DFT results

| Formula | Symmetry | Functional | Remark | Result | experiment |
|---|---|---|---|---|---|
| Sr<sub>3</sub>CoSb<sub>2</sub>O<sub>9</sub> | Immm | PBE+U | - | net magnetic moment 0.00 μB per atom | - |
| ZrTiCo<sub>2</sub>Bi<sub>2</sub> | P-4m2 | PET-OMat-S+D3(BJ) (machine-learned potential) | - | shear modulus (Hill average) 68.39 GPa; Young's modulus (Hill average) 174.9 GPa; elastic constant C11 222.9 GPa; elastic constant C12 105.7 GPa; elastic constant C13 67.13 GPa; elastic constant C33 261.7 GPa | - |
| Ge (germanium) | Cmcm | GFN1-xTB (tight binding) | without LO-TO splitting | highest zone-center phonon frequency 239 cm⁻¹ | Ge (Fd-3m): highest zone-centre phonon 301 cm⁻¹ (Raman spectroscopy) |
| cubic double perovskite strontium chromium rhenium oxide | - | PBEsol | doubtful | formation energy -2.39 eV per atom | - |